Q: What does DFT (PBE) give for trigonal PrIrCoP₂ in #154?
A: The formation energy is -1.0 eV per atom.

Q: What does optB88-vdW give for orthorhombic ZrGe₂SiSe₈ in #44 (at 4 GPa)?
A: The density of states within about 0.4 eV of the Fermi level is 0.501 states/eV per atom.

Task: estimate the DFT (r2SCAN) result for Al3GaO6 in Cm (-4.5% biaxial strain in the (010) plane).
Answer: volume 9 Å³ per atom

Task: estimate the DFT (PBEsol) result for cubic ZrNiGe in #216 (in the TiNiGe lattice).
Answer: mean distance to the nearest neighbour 2.421 Å and mean distance from the Zr site to its 4 nearest neighbours 2.421 Å

Q: What does PET-OMAD-S+D3(BJ) (machine-learned potential) give for rhombohedral PbSnAs₂ in #160?
A: The elastic constant C11 is 51.90 GPa, the elastic constant C12 is 12.71 GPa, the elastic constant C13 is 2.53 GPa, the elastic constant C33 is 41.01 GPa and the elastic constant C44 is -15.24 GPa.

Task: estimate the DFT-LDA result for orthorhombic TiVSi₄ in #22 ((100) biaxial strain, ε = -1%).
Answer: calculated band gap 0.0 eV

Task: estimate the MACE-MPA-0 (machine-learned potential) result for body-centered cubic sodium.
Answer: bulk modulus 7 GPa
As measured, Na (Im-3m) has a bulk modulus of 6.5 GPa.

Task: estimate the DFT (PBE) result for tetragonal Ba₂BiVO₆ in #87.
Answer: formation energy -2.4 eV per atom

Q: What does CHGNet 0.3.0 (machine-learned potential) give for hexagonal SiC (silicon carbide) in #194 (uniaxial strain ∥ [112̄0]: -1%)?
A: The lowest optical phonon at the zone centre (negative if imaginary) is 313.4 cm⁻¹.

Q: What does PW91 give for cubic K₂SnCl₆ (potassium hexachlorostannate(IV)) in #225 (remark: doubtful)?
A: The hole mass (harmonic mean over directions) is 1.646 m_e.

Task: estimate the PET-OMat-S (machine-learned potential) result for cubic WFe₂Al in #225 (remark: not the ground state).
Answer: formation energy -0.2 eV per atom

Q: What does DFT (PBE) give for tetragonal HfTiO₄ (hafnium titanate) in #113 (uniaxial strain ∥ [100]: +0.5%)?
A: The lattice constant c is 6.197 Å, the density is 6.867 g/cm³, the mean distance to the nearest neighbour is 1.986 Å, the shortest distance from O to its first shell of neighbours is 1.949 Å, the longest distance from O to its first shell of neighbours is 2.093 Å and the mean transverse strain is -0.178 %.
Experiment gives unstrained HfTiO4 (Pbcn) a density of 7.21 g/cm³.

Q: What does HSE06@PBE give for a sheet of LaOBiS2?
A: The electron affinity is 4.2 eV.

Task: estimate the DFT (PBEsol) result for rhombohedral Pb₆PAs₃ in #166 ((0001) biaxial strain, ε = +1%).
Answer: volume 32 Å³ per atom

Task: estimate the hybrid DFT (HSE06) result for WMnO4 in Cmmm.
Answer: calculated band gap 0.0 eV

Q: What does PBE+D3(BJ) give for hexagonal ReSSe in #186 (at 1 GPa)?
A: The change in volume is -1.751 %.

Q: What does DFT (PBEsol) give for cubic Au (gold) in #225?
A: The volume is 17 Å³ per atom.
When Au (Fm-3m) is measured, the volume is 16.96 Å³/atom (diffraction).

Task: estimate the PET-OMat-S (machine-learned potential) result for rhombohedral Hf₂ZrV₂O₁₀ in #160.
Answer: volume 10 Å³ per atom

Task: estimate the DFT (PBE) result for SnSiO4 in Cmmm (-0.5% uniaxial strain along [001]).
Answer: lattice constant a 6.342 Å, lattice constant b 6.511 Å, lattice constant c 2.964 Å, density 5.719 g/cm³, mean distance to the nearest neighbour 1.853 Å and shortest distance from O to its first shell of neighbours 1.779 Å

Task: estimate the DFT (r2SCAN) result for trigonal CdHgZnTe₃ in #156.
Answer: mean electron effective mass 0.06 electron masses

Q: What does WC give for tetragonal tungstic oxide in #129 ((001) biaxial strain, ε = -0.8%) (remark: without LO-TO splitting)?
A: The highest zone-center phonon frequency is 1072 cm⁻¹.

Q: What does SCAN give for a 2D sheet of HfTe₂ (hafnium ditelluride) (isotropic in-plane strain of +3%)?
A: The mean in-plane stress, positive in tension is 1.592 N/m.

Task: estimate the optB88-vdW result for monoclinic NbCl₄ (niobium tetrachloride) in #12.
Answer: volume 25 Å³ per atom
As measured, NbCl4 (C2/m) has a volume of 24.57 Å³/atom (diffraction).

Q: What does DFT (PBE) give for monoclinic Ag₃Cu₃In₂ in #6 (remark: doubtful: it includes the strain energy of another functional's geometry)?
A: The formation energy is 0.1 eV per atom.